Calculated properties

magnesium mercury zinc sulfide (MgHgZn3S5) (space group #160) by PW91 -> volume 22.3 Å³ per atom
titanium tin sulfide (TiSnS4) (space group #74), under uniaxial strain of -0.5% in the [001] direction by PBE -> volume 22.4 Å³ per atom
Ti2Co2GeSi (space group #174), under uniaxial strain of +1.5% in the [0001] direction by r2SCAN -> volume 13.2 Å³ per atom
RuCo3Si4 (space group R3), +4.5% biaxial strain in the (10-10) plane by MACE-MPA-0 (machine-learned potential) -> volume 12.1 Å³ per atom
hafnium tin oxide (HfSn3O8) (space group #10) by PBE -> volume 12.7 Å³ per atom
CuTlSe2 (space group I-42d) by PBE -> volume 26.7 Å³ per atom [experiment: volume 24.81 Å³/atom (diffraction)]
rock-salt HgTe (space group #225) by optB88-vdW -> volume 29.0 Å³ per atom [experiment: HgTe (F-43m): volume 34.01 Å³/atom (diffraction)]
Cs2CdF2Cl2 (space group #123) by LDA -> volume 26.7 Å³ per atom